{"compound": "Y2Mo2O7", "space_group": "I4_1/a, tetragonal", "method": "r2SCAN+U", "mean atomic volume [Å3/atom]": 12.4, "experiment": "Y2Mo2O7 (Fd-3m): volume = 12.17 Å³/atom (diffraction)"}
{"compound": "FeCoB", "space_group": "Fmmm", "method": "r²SCAN", "mean atomic volume [Å3/atom]": 8.8}
{"compound": "Ba2SrO3", "space_group": "P-3m1, trigonal", "method": "r2SCAN+rVV10", "mean atomic volume [Å3/atom]": 19.6}
{"compound": "MgIr2", "space_group": "P6_3/mmc, hexagonal", "method": "revTPSS", "mean atomic volume [Å3/atom]": 16.0, "experiment": "volume = 16.17 Å³/atom (diffraction)"}
{"compound": "ScCoAl", "space_group": "Amm2, orthorhombic", "method": "r²SCAN", "mean atomic volume [Å3/atom]": 15.6}
{"compound": "AlSnO3", "space_group": "P-31m, trigonal", "method": "r²SCAN", "mean atomic volume [Å3/atom]": 13.8}
{"compound": "ScFe2Si2", "space_group": "I4/mmm", "method": "r²SCAN", "mean atomic volume [Å3/atom]": 14.4, "experiment": "ScFe2Si2 (Pbcm): volume = 13.44 Å³/atom (diffraction)"}
{"compound": "Ni4(PO4)3", "space_group": "I-42d, tetragonal", "method": "r2SCAN+U+rVV10", "mean atomic volume [Å3/atom]": 10.1}
{"compound": "Zr2N", "space_group": "P4_2/mnm, tetragonal", "method": "r²SCAN", "mean atomic volume [Å3/atom]": 16.1}
{"compound": "Li4CdO3", "space_group": "R-3m", "method": "r²SCAN", "mean atomic volume [Å3/atom]": 9.3}
{"compound": "CuGaSnS4", "space_group": "I-4, tetragonal", "method": "r2SCAN+rVV10", "mean atomic volume [Å3/atom]": 21.5}
{"compound": "TlBiP2S6", "space_group": "P2_1, monoclinic", "method": "r2SCAN+rVV10", "mean atomic volume [Å3/atom]": 23.8, "experiment": "volume = 23.81 Å³/atom (273 K, diffraction)"}
{"compound": "In2SnS", "space_group": "I-42d, tetragonal", "method": "r2SCAN+rVV10", "mean atomic volume [Å3/atom]": 30.5}
{"compound": "Sb6O13", "space_group": "Cm, monoclinic", "method": "r2SCAN+rVV10", "mean atomic volume [Å3/atom]": 14.6}
{"compound": "Ba2Ag2HfSe5", "space_group": "C2/m, monoclinic", "method": "r2SCAN+rVV10", "mean atomic volume [Å3/atom]": 26.4}
{"compound": "Mn2TiSe4", "space_group": "Cm, monoclinic", "method": "r²SCAN", "mean atomic volume [Å3/atom]": 21.1}
{"compound": "CuAl8", "space_group": "I4/mmm, tetragonal", "method": "r²SCAN", "mean atomic volume [Å3/atom]": 15.3}
{"compound": "chalcopyrite silver gallium telluride", "method": "r²SCAN", "mean atomic volume [Å3/atom]": 30.7, "experiment": "volume = 29.51 Å³/atom (diffraction)"}
{"compound": "CaY2O", "space_group": "R-3m", "method": "PBEsol", "mean atomic volume [Å3/atom]": 23.9}
{"compound": "La3Ni2Ge2", "space_group": "Immm, orthorhombic", "method": "PBEsol", "mean atomic volume [Å3/atom]": 22.8}
{"compound": "CuGaGeS4", "space_group": "I-4, tetragonal", "method": "r²SCAN", "mean atomic volume [Å3/atom]": 20.1}
{"compound": "Ba3AlO", "space_group": "Pm-3m, cubic", "method": "r²SCAN", "mean atomic volume [Å3/atom]": 32.8}
{"compound": "Mg4HgO5", "space_group": "C2/m, monoclinic", "method": "r²SCAN", "mean atomic volume [Å3/atom]": 10.4}
{"compound": "Zr2CoCuSn2", "space_group": "P3m1, trigonal", "method": "r²SCAN", "mean atomic volume [Å3/atom]": 18.7}